First-principles data

selenium(IV) oxide (space group Pmc2_1, #26), under biaxial strain of +0.75% in the (100) plane
functional: rev-vdW-DF2
remark: doubtful: it relaxed to a cell whose proportions differ from the given one's by over 8%
average volume per atom: 14.4 Å^3/atom
measured: unstrained SeO2 (P42/mbc): volume 14.58 Å³/atom (139 K, diffraction)

uranium(V,VI) oxide (space group Cmmm, #65), optimized from a Cmmm geometry
functional: r²SCAN
average volume per atom: 15.3 Å^3/atom
measured: U3O8 (C222): volume 15.08 Å³/atom (diffraction)

Cu2Au7 (space group C2/m, #12)
functional: EAM (force field)
average volume per atom: 15.9 Å^3/atom

SiO2 (space group Ia-3d), -0.75% biaxial strain in the (111) plane
functional: r²SCAN
average volume per atom: 17.1 Å^3/atom
measured: unstrained SiO2 (P3221): volume 12.58 Å³/atom (298 K, diffraction)

GePtO4 (space group I4_1md, #109)
functional: HSE
average volume per atom: 10.0 Å^3/atom

ordered CdSe0.2Te0.8 (space group I-4, #82)
functional: GGA-PBEsol
average volume per atom: 32.9 Å^3/atom

fcc metallic rhodium, uniaxially strained by -1% along [110]
functional: MEAM (force field)
average volume per atom: 13.6 Å^3/atom
measured: unstrained Rh (Fm-3m): volume 13.75 Å³/atom (diffraction)

Al2CoRh2MnTi2 (space group P-4m2, #115)
functional: N12
average volume per atom: 12.9 Å^3/atom

Sn2InNi4Sb (space group I4/mmm, #139)
functional: SOGGA11
average volume per atom: 19.1 Å^3/atom

Se3S2 (space group Cc)
functional: PET-OMat-S+D3(BJ) (machine-learned potential)
average volume per atom: 31.0 Å^3/atom

Mn2VS4 (space group C2/m)
functional: GGA-PBEsol
average volume per atom: 14.3 Å^3/atom

Al5Cr6Mn (space group Cmmm, #65)
functional: GGA-PBEsol
remark: doubtful
average volume per atom: 13.1 Å^3/atom

Zn6Au8TiHf (space group Cmmm, #65), uniaxially strained by +1.2% along [100]
functional: r²SCAN
average volume per atom: 16.3 Å^3/atom

Cs2ReF6 (space group P-3m1), +0.75% biaxial strain in the (0001) plane
functional: GGA-PBEsol
average volume per atom: 18.8 Å^3/atom

Sn6Te5Se (space group C2/m, #12)
functional: DFT-LDA
average volume per atom: 29.7 Å^3/atom

Au3Mo (space group R-3m, #166)
functional: HSE
average volume per atom: 16.8 Å^3/atom

Sn5Si4C3 (space group Pm, #6)
functional: GGA-PBEsol
average volume per atom: 20.1 Å^3/atom

La2Co2SiGeP2 (space group P21/m), spins ferromagnetic
functional: r²SCAN
remark: doubtful
average volume per atom: 19.4 Å^3/atom

CoNi7Si2Ge2 (space group Pm), at 10 GPa
functional: PET-OMat-S (machine-learned potential)
average volume per atom: 10.9 Å^3/atom

AlB2 (space group P6/mmm)
functional: GGA-PBEsol
average volume per atom: 8.5 Å^3/atom

PdFe2Ti3 (space group P4/mmm, #123)
functional: r²SCAN
average volume per atom: 13.7 Å^3/atom

Ru2As3Bi (space group Pm, #6)
functional: vdW-DF3-opt2
average volume per atom: 18.8 Å^3/atom

Cu2La2Ba2Se3S3 (space group Pm, #6), under biaxial strain of +3% in the (001) plane
functional: GGA-PBEsol
average volume per atom: 27.9 Å^3/atom

Ta5MoCo4 (space group P4/mmm)
functional: r²SCAN
average volume per atom: 14.6 Å^3/atom